DFT results

Crystal; Space group; experiment; Functional; Average volume per atom [Å³ per atom]
Co3Pt2Al; #123; -; EAM (force field); 13.2
Zr4WGe3; #140; -; r2SCAN+rVV10; 18.3
ordered ScBiTe0.75Se0.25; #107; -; r2SCAN; 27.0
Ba3Ga4Si2; #12; -; PBEsol; 26.5
platinum ditelluride (PtTe2); #62; PtTe2 (P-3m1): volume = 24.43 Å³/atom (diffraction); PET-OMAD-S (machine-learned potential); 24.6
BaFeCoP2; I-4m2; -; r2SCAN; 17.6
TiZnGa; #187; -; PET-OMat-S (machine-learned potential); 15.5
ordered Mo0.5W0.5Se3; #38; -; BEEF-vdW; 26.6